* orthorhombic Sr3Ga2N4 (strontium gallium nitride) (space group Pnna, No. 52): HSE06 hybrid DFT calculated E_gap 2.76 eV
* monoclinic ZrSnO4 (zirconium tin oxide) (space group P2/c, No. 13): HSE06 hybrid DFT calculated E_gap 5.25 eV
* rhombohedral intermetallic EuY (space group R3m, No. 160): r2SCAN meta-GGA calculated E_gap 0.00 eV
* monoclinic Al8Sb7N (space group C2, No. 5): r²SCAN+rVV10 calculated E_gap 0.70 eV
* rhombohedral SnSb2Te4 (space group R-3m, No. 166): HSE06 hybrid DFT calculated E_gap 0.25 eV
* monoclinic KCu11P4O16 (space group Cm, No. 8): r²SCANh calculated E_gap 1.51 eV
* tetragonal Zn7SrBa8As8F8 (space group I-4m2, No. 119): r²SCANh calculated E_gap 1.47 eV
* rhombohedral Ag2TeBr6 (space group R-3, No. 148): HSE06 hybrid DFT calculated E_gap 2.92 eV
* monoclinic LaCoN3 (lanthanum cobalt nitride) (space group C2/m, No. 12): HSE06 hybrid DFT calculated E_gap 1.34 eV
* trigonal Mg2MnF6 (magnesium manganese fluoride) (space group P-31m, No. 162): r²SCAN+rVV10 calculated E_gap 4.17 eV
* orthorhombic InGaN2 (indium gallium nitride) (space group Pna21, No. 33): HSE06 hybrid DFT calculated E_gap 1.76 eV [experiment: In0.5Ga0.5N (alloy, wurtzite, P63mc): band gap = 1.75 eV (film, 295 K, optical absorption)]
* defect zinc-blende Si3P4: HSE06 hybrid DFT calculated E_gap 0.98 eV
* Li2BeSiO4 (space group C2221): HSE06 hybrid DFT calculated E_gap 7.73 eV
* monoclinic MgAl(HPO4)(PO4)·2H2O (space group P21, No. 4): HSE06 hybrid DFT calculated E_gap 7.20 eV
* Nb2CS MAX phase: DFT (PBEsol) calculated E_gap 0.00 eV [experiment: band gap = 0 eV (a metal, no gap)]
* Ca3Sn2O7 (space group Cmc21), start: r²SCAN: GW (G0W0@r²SCAN) calculated E_gap 5.07 eV